DFT (PBEsol) run on CuSn (space group P6/mmm), +2.4% biaxial strain in the (0001) plane, other dimensions held finished: mean nearest-neighbor separation = 2.749 Å, shortest center-to-vertex distance in the Sn coordination polyhedron = 2.738 Å, first-shell Sn bond distance (max.) = 3.162 Å
DFT (PBEsol) run on Sn₂InCuP₄ (space group I4̄, #82), +2.4% shear strain between [100] and [001] finished: total energy per atom referenced to zero strain = 2.072 meV/atom, shear stress τ = 1.200 GPa
DFT-LDA run on RhCo3 (space group P-6m2) finished: density of states N(E) averaged over approximately E_F ± 0.4 eV = 1.230 states/eV per atom, highest spin magnetic moment among all atomic sites = 1.549 μB
PET-OMat-S (machine-learned potential) run on NbTa₄TiC₆ (space group P3m1, #156), +1.6% uniaxial strain along [0001] finished: total energy per atom referenced to zero strain = 3.298 meV/atom, uniaxial stress (+ tensile, − compressive) = 5.957 GPa
DFT (PBEsol) run on CaSr₂F₆ (space group Immm, #71), at 5 GPa finished: frequency of the lowest Γ-point optical mode (negative values denote imaginary frequencies) = 118.2 cm^-1, average ε_∞ = 2.345
SevenNet-0 (machine-learned potential) run on AlHf₅SiC₃ (space group R3m, #160), +1% biaxial strain in the (0001) plane finished: total energy per atom referenced to zero strain = 2.260 meV/atom, direction-averaged in-plane stress σ_ip (positive for tension) = 2.313 GPa
PET-OMat-S (machine-learned potential) run on rutile GeO₂ (space group P4₂/mnm, #136), +1% biaxial strain in the (001) plane finished: total energy per atom referenced to zero strain = 1.776 meV/atom, direction-averaged in-plane stress σ_ip (positive for tension) = 2.814 GPa
rigid-ion Morse (force field) run on ordered Mg₀.₁₂₅Zn₀.₈₇₅O (space group Pm, #6), +1.6% biaxial strain in the (010) plane, other dimensions held finished: total energy per atom referenced to zero strain = 5.526 meV/atom, direction-averaged in-plane stress σ_ip (positive for tension) = 4.589 GPa
MACE-MPA-0 (machine-learned potential) run on Sn₃N₄ (space group P6₃/m, #176), at 20 GPa, started as P63 finished: V/N = 13.3 Å³ per atom
DFT (PBEsol) run on CrAgS₂ (space group P3̄m1, #164), on the lattice of NaCrS2 finished: mean nearest-neighbor separation = 2.519 Å, average nearest-neighbor distance at the 6-coordinate Ag site = 2.814 Å
DFT (PBEsol) run on Mo₃TaTi₂ (space group Cmmm, #65), +1% biaxial strain in the (001) plane finished: V/N = 15.9 Å³ per atom
SevenNet-0 (machine-learned potential) run on Zr2CO (space group P63/mmc) finished: Voigt–Reuss–Hill shear modulus = 74.29 GPa, Hill-averaged Young's modulus = 197.8 GPa, elastic stiffness c11 = 321.9 GPa, elastic stiffness c12 = 126.2 GPa, elastic stiffness c13 = 128.8 GPa, elastic stiffness c33 = 346.1 GPa
DFT (PBEsol) run on ordered W₀.₃₇₅Mo₀.₆₂₅N (space group P3̄m1, #164) finished: density of states N(E) averaged over approximately E_F ± 0.4 eV = 0.376 states/eV per atom
DFT (PBE) run on SnZn₃Te₄ (space group P4/mmm, #123) finished: V/N = 26.3 Å³ per atom
DFT (PBEsol) run on Zr3Fe4Sb2 (space group P-62m), +3% uniaxial strain along [11-20] finished: V/N = 16.5 Å³ per atom
DFT (PBE) run on Ni₂PdPt₃Co₂ (space group Pmm2, #25) finished: calculated band-gap energy = 0.00 eV
DFT (PBEsol) run on Cu₃PAs (space group P6̄m2, #187) finished: ρ_calc = 5.865 g/cm3, mean nearest-neighbor separation = 2.248 Å, a-axis length = 3.792 Å, cell parameter along the c axis = 6.741 Å, mean radius of the first coordination shell around the copper site = 2.355 Å
PBE+D3(BJ) run on BiSbSeTe2 (space group P21/m), +1.2% uniaxial strain along [100] finished: a-axis length = 7.445 Å, lattice constant b = 4.231 Å, cell parameter along the c axis = 10.13 Å, ρ_calc = 7.147 g/cm3, mean nearest-neighbor separation = 2.995 Å, shortest center-to-vertex distance in the Te coordination polyhedron = 2.958 Å
PET-MAD-S 1.6 (machine-learned potential) run on ordered Ga₀.₂₅Al₀.₇₅As (space group Amm2, #38), +2.4% biaxial strain in the (100) plane finished: frequency of the lowest Γ-point optical mode (negative values denote imaginary frequencies) = 70.21 cm^-1
PET-OMAD-S (machine-learned potential) run on HgSiN₂ (space group R3m, #160) (remark: without LO-TO splitting) finished: highest-frequency Γ mode without LO–TO splitting = 1046 cm^-1
PET-OMat-S (machine-learned potential) run on Mn₂GeMoO₇ (space group Cm, #8), -1% biaxial strain in the (001) plane finished: total energy per atom referenced to zero strain = 1.347 meV/atom, direction-averaged in-plane stress σ_ip (positive for tension) = -1.513 GPa
HSE06@PBE run on Lu2Si2O7 (space group Fd-3m) finished: calculated band-gap energy = 7.17 eV; vs expt.: Lu2Si2O7 (C2/m): optical gap 7.15 eV (10 K, exciton peak in synchrotron VUV luminescence excitation)
DFT (PBE) run on VSe₂, nanosheet, on the lattice of MoSe2 finished: calculated band-gap energy = 0.20 eV
DFT-LDA run on 3R-MoSSe (space group R3m, #160) finished: E_form = -0.91 eV per atom